Computed values

According to DFT (r2SCAN), CaYIr2Ga (Imm2) has a longest distance from Ir to its first shell of neighbours of 3.110 Å.
At the DFT-PBEsol level, Cu4ZnAl (No. 12) shows an elastic Debye temperature of 342.6 K.
At the SevenNet-l3i5 (machine-learned potential) level, Ba2TiMnSe6 (No. 164) (remark: not the ground state) shows a lowest optical phonon at the zone centre (negative if imaginary) of 21.24 cm⁻¹.
At the TASK level, ordered Mg0.5Zn0.5Te (No. 122) shows a calculated band gap of 3.6 eV.
At the DFT (LDA) level, Tl3VSe2S2 (No. 42) shows an energy of mixing from Tl3VS4 and Tl3VSe4 in the I-43m structure of -2.211 meV/atom.
At the DFT-PBEsol level, YInO2S (No. 99) shows a lowest optical phonon at the zone centre (negative if imaginary) of 124.2 cm⁻¹, a mean electronic relative permittivity of 5.124, a mean lattice thermal conductivity at 300 K of 11.18 W/(m K), a lattice thermal conductivity across the c axis at 300 K of 12.76 W/(m K), a lattice thermal conductivity along the c axis at 300 K of 8.015 W/(m K) and a mean lattice thermal conductivity at 300 K with a single isotope of each element of 11.21 W/(m K).
According to DFT-PBEsol, Mg2LaAg2 (No. 139) (remark: without LO-TO splitting) has a highest zone-center phonon of 278 cm⁻¹.
At the DFT-PBEsol level, LiInS2 (R-3m) shows a lowest optical phonon at the zone centre (negative if imaginary) of 147.3 cm⁻¹, a mean electronic relative permittivity of 6.867, a mean lattice thermal conductivity at 300 K of 2.016 W/(m K), a lattice thermal conductivity across the c axis at 300 K of 2.461 W/(m K), a lattice thermal conductivity along the c axis at 300 K of 1.125 W/(m K) and a mean lattice thermal conductivity at 300 K with a single isotope of each element of 2.021 W/(m K). In experiments on LiInS2 (Pna21), the thermal conductivity is 0.076 W/(cm K) and the thermal conductivity is 7.6 W/(m K) (along c, 300 K).
According to PET-MAD-S 1.6 (machine-learned potential), TiRhCu2 (P4/mmm) has a lowest optical phonon at the zone centre (negative if imaginary) of 145.4 cm⁻¹.
According to DFT-PBEsol, NaTaO3 (No. 148) (remark: doubtful) has a lattice thermal conductivity along the c axis at 300 K of 2.333 W/(m K).
According to DFT (r2SCAN), CsK2Br3 (No. 71) (under an applied pressure of 6 GPa) has a longest distance from Br to its first shell of neighbours of 3.354 Å and a change in volume of -21.38 %.
At the DFT-PBEsol level, Cs2AuAlH6 (No. 8) shows a mean distance from the Al site to its 4 nearest neighbours of 1.644 Å.
At the DFT-PBEsol level, La2MnO2 (No. 139) (remark: not the ground state) shows a density of 5.547 g/cm³, a mean distance to the nearest neighbour of 2.603 Å, a lattice constant a of 4.101 Å, a lattice constant c of 12.99 Å and a mean distance from the Mn site to its 22 nearest neighbours of 3.840 Å.
At the DFT (r2SCAN) level, Nb3C2 (P4/mbm) shows a lattice constant a of 6.179 Å, a lattice constant c of 3.176 Å, a density of 8.290 g/cm³, a mean distance to the nearest neighbour of 2.316 Å and a mean distance from Nb to its 4 nearest neighbours of 2.378 Å.
According to hybrid DFT (HSE06), ordered Mg0.25Zn0.75O (No. 65) (-2.4% [100] uniaxial strain) has a calculated band gap of 3.2 eV. Experiment gives Mg0.25Zn0.75O (alloy, wurtzite, P63mc) a band gap of 3.8 eV (film, 300 K, optical absorption).
At the DFT-PBEsol level, SrMg5 (F-43m) shows a lowest optical phonon at the zone centre (negative if imaginary) of 107.4 cm⁻¹, an electron-phonon coupling constant λ of 0.374 and an electrons' mean free path at 300 K of 9.787 nm.
According to DFT (r2SCAN), Nb2WC2 (No. 160) has a phonon-limited resistivity at 300 K of 25 μΩ cm.
According to vdW-DF3-opt1, InAl3N3Sb (No. 156) has a density of states within about 0.2 eV of the Fermi level of 0.179 states/eV per atom.
According to DFT-PBEsol, Na2H2S (No. 15) has a formation energy of -0.6 eV per atom.
At the DFT-PBEsol level, BaCaPBr (R3m) shows a bulk modulus of 33 GPa.
According to r²SCAN+SOC, Li3VS3Se (No. 160) (remark: doubtful) has a hole mass (harmonic mean over directions) of 1.879 m_e.
At the LAK level, gamma′-TiCo3 ((110) biaxial strain, ε_∥ = +2.4%, ε_⊥ = 0) (remark: doubtful) shows a magnetic moment of 0.7 μB per atom.
At the AM05 level, Zr2InN (No. 160) shows a density of states within about 0.2 eV of the Fermi level of 0.431 states/eV per atom and a mean Fermi velocity of 3.889 10⁵ m/s.
According to DFT (r2SCAN), BeInAlS4 (No. 82) has a formation energy of -1.1 eV per atom.